- NaSrN (space group P4/nmm): DFT (r2SCAN) mean atomic volume 17.1 Å³ per atom
- potassium niobium selenide (KNbSe$_2$) (space group P6$_3$/mmc, hexagonal): r²SCAN+rVV10 mean atomic volume 22.6 Å³ per atom; vs observed: volume = 22.34 Å³/atom (diffraction)
- Lu$_2$Fe$_{17}$ intermetallic (space group R-3m, rhombohedral): DFT (r2SCAN) mean atomic volume 13.5 Å³ per atom
- LaPdO3 (space group Pnma): DFT-PBE mean atomic volume 13.3 Å³ per atom; vs observed: volume = 12.86 Å³/atom (diffraction)
- olivine-type Ca$_2$SiSe$_4$: DFT (r2SCAN) mean atomic volume 28.4 Å³ per atom
- MnPdAu intermetallic (space group I4mm, tetragonal): DFT (r2SCAN) mean atomic volume 15.7 Å³ per atom
- zinc chromium sulfide (Zn$_3$CrS$_4$) (space group I222, orthorhombic): r²SCAN+rVV10 mean atomic volume 19.6 Å³ per atom
- CsCaBi (space group Pnma): HSEsol mean atomic volume 40.5 Å³ per atom
- EuPd$_2$Ga intermetallic (space group Cmcm, orthorhombic): DFT (r2SCAN) mean atomic volume 19.5 Å³ per atom
- Sr$_4$MgCrO$_4$(CO$_3$)$_2$ (space group C2, monoclinic): r²SCAN+U+rVV10 mean atomic volume 12.7 Å³ per atom
- Zr$_3$O$_4$S$_2$ (space group Imm2, orthorhombic): DFT (r2SCAN) mean atomic volume 14.8 Å³ per atom
- KMnTe2 (space group I-4m2): DFT (r2SCAN) mean atomic volume 33.7 Å³ per atom
- copper iron chloride (CuFeCl$_4$) (space group Cmcm, orthorhombic): r²SCAN+U+rVV10 mean atomic volume 21.4 Å³ per atom
- Zr$_3$Co intermetallic (space group Pnma, orthorhombic): DFT-PBEsol mean atomic volume 19.3 Å³ per atom; vs observed: Zr3Co (Cmcm): volume = 19.83 Å³/atom (diffraction)
- geversite (PtSb$_2$): DFT-PBE mean atomic volume 23.4 Å³ per atom; vs observed: volume = 22.28 Å³/atom (diffraction)
- NaSb$_3$F$_{10}$ (space group P6$_3$, hexagonal): DFT (r2SCAN) mean atomic volume 16.0 Å³ per atom; vs observed: volume = 16.14 Å³/atom (diffraction)
- potassium vanadium fluoride (KVF$_6$) (space group Fm-3m, cubic): r²SCAN+U mean atomic volume 21.7 Å³ per atom
- CsRbPtAs2 (space group Cmcm): DFT (r2SCAN) mean atomic volume 33.1 Å³ per atom
- KMo(CO$_3$)$_2$ (space group R-3, rhombohedral): DFT (r2SCAN) mean atomic volume 12.9 Å³ per atom
- SrPdO2 (space group P4/mmm): hybrid DFT (HSE06) mean atomic volume 14.1 Å³ per atom
- barium lead sulfide (Ba$_3$PbS) (space group R-3, rhombohedral): DFT-PBE mean atomic volume 46.4 Å³ per atom
- iron nickel arsenide (FeNiAs$_2$) (space group Pmn2$_1$, orthorhombic): DFT (r2SCAN) mean atomic volume 14.1 Å³ per atom
- Y$_3$CoPd$_2$Sn$_3$ intermetallic (space group P-62m, hexagonal): DFT (r2SCAN) mean atomic volume 20.9 Å³ per atom
- vanadium oxide (V$_5$O$_3$) (space group I4/mmm, tetragonal): DFT (r2SCAN) mean atomic volume 10.8 Å³ per atom